GaInNi4Zr2 in P-3m1, No. 164 | MACE-MPA-0 (machine-learned potential) | bulk modulus B: 147 GPa
Al2La8SSb2Se3 in C2/m, No. 12 | r²SCAN | density of states N(E) averaged over approximately EF ± 0.4 eV: 0.504 states/eV per atom | mixing energy relative to La4AlSbSe2 and La4AlSbS2 in the P2/m structure: 0.950 meV per atom
CoRuScZr in P4mm, No. 99, (110) face, film thickness 4.5 Å | PBEsol (remark: doubtful) | maximum site-projected spin moment: 0.000 μB
AuPd3Sb6Sn2 in R-3, No. 148, (0001) face, film thickness 7.5 Å | HSE06 | density of states N(E) averaged over approximately EF ± 0.2 eV: 0.392 states/eV per atom
AuCu2Sn3 in R-3, No. 148, (11-20) face, film thickness 10.9 Å | r2SCAN+SOC | density of states N(E) averaged over approximately EF ± 0.2 eV: 0.383 states/eV per atom
GeLa4Mg3 in P4/mmm, No. 123, substitutional lead impurity at the magnesium site (14-fold site), 1/12 substitution | r²SCAN | density of states N(E) averaged over approximately EF ± 0.4 eV: 0.872 states/eV per atom
CuPd2Sn in P4/mmm, No. 123, neutral palladium antisite on the tin site, supercell of 32 atoms | HSE06 | density of states N(E) averaged over approximately EF ± 0.4 eV: 0.249 states/eV per atom
CoNi2Zn in P4/mmm, No. 123, (110) face, film thickness 7.1 Å | PBEsol | E_surf: 2.3 J m-2
HgS3SeZn3 in R3m, No. 160 | r2SCAN+SOC | reciprocal of the direction-averaged inverse hole effective mass: 0.376 m₀
Ag3SSe3Ta in R3m, No. 160, neutral sulfur vacancy, 32-atom supercell, elemental reference states | LDA (remark: doubtful: it includes the strain energy of another functional's geometry) | E_form: 3.5 eV
GaAlBAs3 in Pm, Se substituting for As (site 6 of 6), 1 in 24 | HSE06 | energy of substitution: 1.2 eV
Al2Ga3P4Sb in Imm2, No. 44, (010) face, film thickness 5.9 Å | r2SCAN+rVV10 (remark: doubtful) | E_vac − EF: 5.0 eV
CaTiSb2 in R3m, Lu substituting for Ca, 1 in 7 | r²SCAN | energy of substitution: 0.3 eV
Pt3Te8 in R-3 | rVV10 (remark: doubtful: it includes the strain energy of another functional's geometry) | E_f: -0.2 eV/atom
Mo6Ta5W in Immm, No. 71 | EAM (force field) | softest optical mode frequency at q = 0 (negative if unstable): 88.93 cm-1
CuS2Y in P3m1, No. 156, (11-20) face, film thickness 7.7 Å | r²SCAN | average nearest-neighbor distance: 2.354 Å | extent of the slab's atomic coordinates along the surface normal: 6.270 Å | shortest nearest-neighbor distance: 2.228 Å
CoPt2Rh12 in I4/m, No. 87 | PBEsol | E_f: 0.0 eV/atom
Br5Cs2In in P4/mmm, No. 123 | PBEsol | C44: 3.31 GPa | Poisson's ratio (Voigt–Reuss–Hill average): 0.297 | longitudinal sound speed in the polycrystalline material: 2.077 km s⁻¹ | polycrystalline shear wave velocity: 1.115 km s⁻¹ | θD from the mean sound velocity: 108.6 K
Al4Fe4Ga4Sc in I4/mmm, No. 139, neutral iron vacancy, supercell of 26 atoms | r²SCAN | density of states N(E) averaged over approximately EF ± 0.4 eV: 0.462 states/eV per atom | spin polarization near EF: -29.14 % | net spin magnetic moment per cell: 13.49 μB | maximum site-projected spin moment: 2.288 μB
SnPt3S4Se4 in Cm, sheet, 2 layers | rVV10 (remark: doubtful) | E_vac − E_CBM: 5.2 eV
HfPdSb in Pnma, No. 62, substitutional cadmium impurity at the antimony site, 1/8 substitution | r²SCAN | density of states N(E) averaged over approximately EF ± 0.4 eV: 0.399 states/eV per atom
chromic oxide in Immm, No. 71, (010) face, film thickness 3.9 Å | HSE06 (remark: not the ground state) | maximum site-projected spin moment: 2.909 μB
GaNiZr4 in P4/mcc, No. 124 | PBEsol | density of states N(E) averaged over approximately EF ± 0.4 eV: 1.225 states/eV per atom | C11: 172.7 GPa | C12: 106.9 GPa | C13: 92.48 GPa | C33: 156.5 GPa | C44: 23.77 GPa
Pt5S4Se6 in P3m1, No. 156 | r2SCAN+D3(BJ) | lattice parameter along the a axis: 3.656 Å | lattice constant c: 25.88 Å
Au2Ag3 in I4/mmm, Cd substituting for Ag (next to 8 Ag and 4 Au), 1 in 15 | PBEsol | density of states N(E) averaged over approximately EF ± 0.4 eV: 0.248 states/eV per atom
MgLa2Co2 in P4/mbm | PBEsol+DMFT | max. long-lived d moment (PM state): 0.491 μB | largest instantaneous d-electron local moment: 1.487 μB
strontium iodide in R-3m, No. 166, two-dimensional (2D) nanosheet, 1L | HISS | calculated minimum vertical band gap: 5.998 eV | reciprocal of the direction-averaged inverse hole effective mass: 0.740 m₀
La2MnNiO6 in P21/c, (010) surface, 5.4 Å film | HSEsol | calculated energy band gap: 2.0 eV; vs lab value: La2MnNiO6 (P21/c): optical gap = 1.42 eV (assuming direct allowed transitions, at an unstated temperature, from a Tauc plot of absorption, on a polycrystal)
GaPt2Zr2 in C2/c, No. 15, (100) face, film thickness 4.4 Å | r²SCAN | E_vac − EF: 3.6 eV
Pd3V in P6_3/mmc, No. 194 | PBEsol+DMFT | max. long-lived d moment (PM state): 1.402 μB | largest instantaneous d-electron local moment: 2.320 μB | quasiparticle mass enhancement: 2.195
Ba5Ga2Sb in Fmmm, La substituting for Ba (4-fold site), 1 in 20 | r²SCAN | density of states N(E) averaged over approximately EF ± 0.4 eV: 0.844 states/eV per atom
N8TiZr7 in P4/mmm, No. 123, neutral nitrogen vacancy (site 4 of 4), supercell of 32 atoms | HSE06 | density of states N(E) averaged over approximately EF ± 0.4 eV: 0.325 states/eV per atom